formula & symmetry & system & theory & remark & result & experiment \\
\hline
InGa2AlS6 & R3 & - & SevenNet-0 (machine-learned potential) & - & elastic constant C44 15.08 GPa; Poisson's ratio (Hill average) 0.383; longitudinal speed of sound in a polycrystal 4.927 km/s; transverse speed of sound in a polycrystal 2.148 km/s; elastic Debye temperature 268.9 K & - \\
monoclinic Al$_{5}$Co$_{2}$MnPtNi & No. 6 & on the lattice of Fe5Co2MnPtNi & optB86b-vdW & - & net moment 0.10 μB per atom & - \\
CuPt-ordered Ga$_{2}$PAs & - & - & MACE-MPA-0+D3(BJ) (machine-learned potential) & - & elastic constant C44 36.61 GPa; Poisson's ratio (Hill average) 0.285; Vickers hardness (empirical estimate) 6.134 GPa; longitudinal speed of sound in a polycrystal 5.337 km/s; transverse speed of sound in a polycrystal 2.929 km/s; elastic Debye temperature 349.6 K & - \\
rhombohedral InCu$_{3}$O$_{2}$ & No. 166 & +3.6% biaxial strain in the (0001) plane & DFT (LDA) & - & volume 15.2 Å³ per atom & - \\
orthorhombic HfZrGe$_{2}$O$_{8}$ & No. 21 & - & DFT (PBE) & doubtful & hole mass (harmonic mean over directions) 5.001 m_e & - \\
β-HGaO$_{2}$ & - & - & DFT (LDA) & doubtful: it includes the strain energy of another functional's geometry & energy of formation -1.88 eV per atom & HGaO2 (Pnma): formation enthalpy -705.1 kJ/mol, or -1.827 eV/atom (powder, from solubility measurements and heat-capacity entropy) \\
C & Fd-3m & - & HSE06@PBE & - & theoretical smallest direct gap 6.950 eV & smallest direct gap 7.3 eV (diamond) \\
TlI-type SnS & - & +2.4% uniaxial strain along [001] & rev-vdW-DF2 & - & mean electron mass 0.21 electron masses & unstrained SnS (Pnma): electron mass 0.45 m_e (density-of-states, approximate) \\
chalcopyrite CuTlSe$_{2}$ & - & - & SCAN & - & volume 25.4 Å³ per atom & volume 24.81 Å³/atom (diffraction) \\
trigonal PbGeCS & No. 156 & -1.5% biaxial strain in the (0001) plane, other dimensions held & PBE+D3(BJ) & - & mean distance to the nearest neighbour 2.279 Å; shortest distance from Pb to its first shell of neighbours 2.636 Å; longest distance from Pb to its first shell of neighbours 2.636 Å & - \\
monoclinic Hg$_{2}$Mn$_{3}$O$_{8}$ & No. 12 & - & DFT (r2SCAN) & doubtful & mean electron mass 1.35 electron masses & - \\
ReMo$_{2}$S$_{3}$Se$_{3}$ & - & free-standing 2D crystal, +1% biaxial strain in its plane & DFT (PBE) & doubtful & work function 4.05 eV & - \\
orthorhombic Al$_{3}$B$_{5}$Si & No. 38 & - & r²SCAN+D3(BJ) & - & density of states within about 0.2 eV of the Fermi level 0.171 states/eV per atom & - \\
σ-Ni$_{2}$P$_{2}$O$_{7}$ & - & +2% biaxial strain in the (001) plane & PBE+U & not the ground state & largest spin moment on one atom 1.755 μB & - \\
monoclinic CoNiSi$_{4}$ & No. 12 & -1.6% biaxial strain in the (001) plane & SevenNet-l3i5 (machine-learned potential) & - & volume 12.9 Å³ per atom & - \\
trigonal Au$_{5}$AgSn$_{6}$ & No. 164 & - & DFT (PBE) & - & volume 23.7 Å³ per atom & - \\
trigonal RbAu$_{3}$O$_{2}$ & No. 164 & - & DFT (PBEsol) & - & lowest optical phonon at the zone centre (negative if imaginary) 31.07 cm⁻¹ & - \\
trigonal SnO$_{2}$ & No. 152 & - & GLLB-SC & - & mean electron mass 0.44 electron masses & SnO2 (P42/mnm): electron mass 0.3 m_e (density-of-states) \\
rhombohedral TlAsF$_{6}$ & No. 148 & - & PBE0@PBE & - & theoretical smallest direct gap 7.188 eV & - \\
orthorhombic CuInSnO$_{4}$ & No. 26 & at 5 GPa & DFT (r2SCAN) & - & lattice constant a 3.165 Å; lattice constant b 9.554 Å; lattice constant c 5.361 Å; density 7.397 g/cm³; mean distance to the nearest neighbour 2.093 Å; shortest distance from Cu to its first shell of neighbours 2.148 Å & - \\
rhombohedral Bi$_{2}$Te$_{3}$ & No. 166 & +1.2% biaxial strain in the (0001) plane & GFN1-xTB (tight binding) & - & energy relative to the unstrained cell 1.170 meV/atom; mean in-plane stress, positive in tension 0.535 GPa & - \\
monoclinic Sb$_{2}$S$_{3}$ & No. 12 & -1.5% biaxial strain in the (001) plane & PBE+D3(BJ) & doubtful & mean electronic relative permittivity 13.43; long-wavelength refractive index (mean over directions) 3.665 & unstrained Sb2S3 (Pnma): refractive index 3.308 (at 1550 nm, crystalline state, ellipsometry); unstrained Sb2S3 (orthorhombic, Pnma): electronic permittivity 7.2 (in the basal plane) \\
rutile CoF$_{2}$ & - & on the lattice of MnF2 & DFT (PBEsol) & - & lowest optical phonon at the zone centre (negative if imaginary) 121.7 cm⁻¹ & - \\
tetragonal SnGe & No. 119 & +1.6% biaxial strain in the (001) plane & DFT (PBEsol) & - & density of states within about 0.2 eV of the Fermi level 0.128 states/eV per atom; energy relative to the unstrained cell 3.286 meV/atom; mean in-plane stress, positive in tension 1.181 GPa & - \\